{"formula": "Mg3GaO", "sg": "Pm-3m", "xc": "DFT-PBEsol", "remark": "without LO-TO splitting", "highest-frequency Γ mode without LO–TO splitting [1/cm]": 386}
{"formula": "Lu2NbPO8", "sg": "P-42m", "xc": "DFT-PBEsol", "bulk modulus B [GPa]": 170}
{"formula": "NbVFe2Sb2", "sg": "P-4m2", "xc": "DFT-PBEsol", "lattice thermal conductivity at room temperature, averaged over x, y and z [W m⁻¹ K⁻¹]": 17.95, "phonon thermal conductivity perpendicular to the c-axis at room temperature [W m⁻¹ K⁻¹]": 18.91, "c-axis lattice thermal conductivity at room temperature [W m⁻¹ K⁻¹]": 16.03, "direction-averaged lattice contribution to the thermal conductivity at room temperature with every element isotopically pure [W m⁻¹ K⁻¹]": 18.07}
{"formula": "ordered Mg0.75Zn0.25O", "sg": "P4/nmm", "case": "(001)-plane biaxial strain: -2.25%, cell clamped out of plane", "xc": "MVS", "computed energy gap [eV]": 3.87}
{"formula": "TaSnSSe3", "sg": "P3m1", "case": "[11-20], [1-100] shear strain component = +4.5%", "xc": "rVV10", "electronic density of states near the Fermi level (within about 0.2 eV) [states/eV per atom]": 0.419, "energy difference ΔE with respect to the unstrained lattice [meV per atom]": 6.390, "σ_shear [GPa]": 1.852}
{"formula": "ordered Ba0.5Ca1.5Zn", "sg": "P4mm", "xc": "DFT-PBEsol", "isotropic shear modulus μ (Hill approximation) [GPa]": 15.53, "Young's modulus (Voigt–Reuss–Hill average) [GPa]": 38.17, "second-order elastic constant C11 [GPa]": 44.78, "second-order elastic constant C12 [GPa]": 12.92, "second-order elastic constant C13 [GPa]": 14.66, "second-order elastic constant C33 [GPa]": 37.70}
{"formula": "LiZrPtGa", "sg": "F-43m", "case": "biaxial ε_∥ = +3%, (001) plane", "xc": "PBEsol on HSE06 bands+SOC", "isotropically averaged electron mobility μ_e at room temperature [cm2/V·s]": 15.77, "electron mobility at room temperature averaged over directions in the strained plane [cm2/V·s]": 16.56, "electron mobility μ_⊥ (perpendicular to the strained plane, T = 300 K) [cm2/V·s]": 14.19}
{"formula": "chalcopyrite CuGaS2", "sg": "I-42d", "case": "biaxial ε_∥ = -1.5%, (001) plane", "xc": "DFT-PBEsol", "remark": "without LO-TO splitting", "highest-frequency Γ mode without LO–TO splitting [1/cm]": 364, "measured": "unstrained CuGaS2 (chalcopyrite, I-42d): highest zone-centre phonon 372 cm⁻¹ (Raman spectroscopy)"}